GGA-PBEsol run on molybdic oxide (MoO3) (space group P4/nmm) finished: average volume per atom = 14.0 Å^3/atom; vs measured: MoO3 (Pnma): volume 12.68 Å³/atom (293 K, diffraction)
revPBE+SOC run on Nb2AsP (space group Imm2) (remark: doubtful) finished: density of electronic states g(E) within roughly 0.2 eV on either side of the Fermi level = 0.170 states/eV per atom, Fermi velocity averaged over the Fermi surface = 3.080 10⁵ m/s
GGA-PBEsol run on Sn2S3Se (space group Imm2) finished: cell length a = 7.352 angstrom, unit-cell parameter b = 7.459 angstrom, c-axis lattice parameter = 10.45 angstrom, volumetric mass density = 4.784 g/cm^3, mean NN distance = 2.592 angstrom, minimum atomic pair distance r_min = 2.568 angstrom
r²SCAN run on carborundum (SiC) (space group C2/m), (1 0 0) slab, 19.9 Å thin film finished: calculated energy band gap = 0.72 eV; vs measured: bulk SiC (phase not stated): band gap 2.3 eV (298 K, one of two polymorphs)
GGA-PBEsol run on Th-Ag compound ThAg2 (space group P6/mmm), (11-20) slab, 12.0 Å thin film finished: density of electronic states g(E) within roughly 0.2 eV on either side of the Fermi level = 1.014 states/eV per atom
GGA-PBE run on Al2NP (space group R3m), (11-20) slab, 8.6 Å thin film finished: electron affinity (EA) = 4.27 eV
LAK run on ZrTiN2 (space group R-3m) finished: density of electronic states g(E) within roughly 0.4 eV on either side of the Fermi level = 0.400 states/eV per atom
GGA-PBE run on CsRbW4O12 (space group F-43m) finished: formation energy = -2.16 eV/atom
GGA-PBEsol run on scandium aluminum nitride ScAl7N8 (space group Cm), Hg(Al) defect (site 3 of 5), 14.3% Hg-doped finished: cell length a = 10.26 angstrom, unit-cell parameter b = 6.426 angstrom, c-axis lattice parameter = 5.620 angstrom, average distance from the dopant site to its 4 nearest neighbors = 2.226 angstrom, atomic volume change ΔΩ/Ω0 = 6.311 %
r²SCAN run on chromium silicon tritelluride (CrSiTe3) (space group R-3), two-dimensional crystal, 1-layer finished: electron affinity (EA) = 4.31 eV
PW91 run on tantalum niobium vanadium nitride TaNb2V2N5 (space group P3m1), Cr(V) defect (site 2 of 2), 25% Cr-doped (remark: doubtful: the average over energy may be far from the value at the Fermi level itself, and can even change the other way) finished: density of electronic states g(E) within roughly 0.4 eV on either side of the Fermi level = 0.261 states/eV per atom
GGA-PBEsol run on ScAlN2 (space group P4/mmm) finished: average volume per atom = 9.9 Å^3/atom
HSE run on PbSbO2Br (space group I4mm), (1 0 0) slab, 7.9 Å thin film finished: calculated energy band gap = 2.76 eV; vs measured: bulk PbSbO2Br (alloy, I4/mmm): band gap 2.67 eV (UV/Vis diffuse reflectance)
GGA-PBE run on yttrium gold germanide YAuGe (space group P63mc), (11-20) slab, 9.0 Å thin film finished: workfunction = 3.84 eV
GGA-PBEsol run on potassium yttrium tetrafluoride (KYF4) (space group R-3m) finished: cell length a = 3.960 angstrom, c-axis lattice parameter = 20.73 angstrom, volumetric mass density = 3.608 g/cm^3, mean NN distance = 2.286 angstrom, minimum atomic pair distance r_min = 2.137 angstrom; vs measured: KYF4 (trigonal, P31): density 3.49 g/cm³ (300 K)
SevenNet-l3i5+D3(BJ) (machine-learned potential) run on α-Bi2SeO5, Va(Bi)^{0} defect (site 2 of 3), 32-site supercell, all Δμ = 0 relative to the elemental phases finished: defect formation enthalpy ΔHf = 5.87 eV